We ran r²SCAN+D3(BJ) on SbAsOS2 (Cmc21) (remark: doubtful: the cell and its end members may not have kept one structure) and found that its energy of mixing from As2OS2 and Sb2OS2 in the Cmc21 structure is 14.24 meV/atom.
We ran DFT (PBEsol) on tetragonal SnZrBa2O6 (P4/mmm) and found that its shear modulus (Hill average) is 96.78 GPa, its Young's modulus (Hill average) is 241.1 GPa, its elastic constant C11 is 302.5 GPa, its elastic constant C12 is 82.68 GPa and its elastic constant C13 is 85.39 GPa.
When orthorhombic ZnAu2SiS4 (Pmn21) (ε_biax = -1.2% in the (001) plane) is calculated with hybrid DFT (HSE06), the volume is 21 Å³ per atom.
We ran DFT (r2SCAN) on Ti2CuAl3 (R-3m) and found that its volume is 15 Å³ per atom.
We ran hybrid DFT (HSE06) on monoclinic Ga6PN3Sb2 (Cm) and found that its energy of formation is 0.0 eV per atom.
We ran r²SCAN+rVV10 on monoclinic Zn4TeS3 (Pm) (remark: without LO-TO splitting) and found that its top optical phonon is 337 cm⁻¹.
We ran PET-MAD-S 1.6 (machine-learned potential) on monoclinic HfCaF6 (C2/m) and found that its volume is 19 Å³ per atom.
When tetragonal Ga2InYN4 (I-4) (ε_biax = -1.2% in the (001) plane) is calculated with DFT (PBEsol) (remark: without LO-TO splitting), the top optical phonon is 628 cm⁻¹.
We ran mBJ on monoclinic HfSn2SiO8 (C2/m) and found that its calculated band gap is 4.2 eV.
We ran DFT (r2SCAN) on LaLuO3 (P-6m2) and found that its lattice constant a is 6.100 Å, its lattice constant c is 3.100 Å, its density is 6.014 g/cm³ and its mean distance to the nearest neighbour is 2.298 Å.
We ran DFT-LDA on rhombohedral B4PAsSb2 (R3m) (+0.5% uniaxial strain parallel to [11-20]) and found that its volume is 15 Å³ per atom.
We ran optB88-vdW on tetragonal PdTiHf (P4/nmm) and found that its density of states within about 0.2 eV of the Fermi level is 0.728 states/eV per atom.
We ran DFT (PBEsol) on TaV5 (P-3m1) and found that its elastic constant C33 is 247.1 GPa, its elastic constant C44 is 60.57 GPa, its Drude plasma energy (mean over directions) is 6.258 eV, its Drude plasma energy (in the basal plane) is 6.038 eV, its resistivity times mean free path, ρλ (mean over directions) is 4.842 10⁻¹⁶ Ω m² and its resistivity times mean free path, ρλ (in the basal plane) is 5.049 10⁻¹⁶ Ω m².
When rhombohedral Al5InP6 (R3) is calculated with GFN1-xTB (tight binding) (remark: without LO-TO splitting), the top optical phonon is 385 cm⁻¹.
We ran WC on β-MoGe2 (-3.6% uniaxial strain parallel to [100]) and found that its volume is 15 Å³ per atom. In the lab, unstrained MoGe2 (Pnma) shows a volume of 15.65 Å³/atom (diffraction).
We ran LC-ωPBE on tetragonal AgMgCsTe2 (I-4m2) and found that its calculated band gap is 7.1 eV.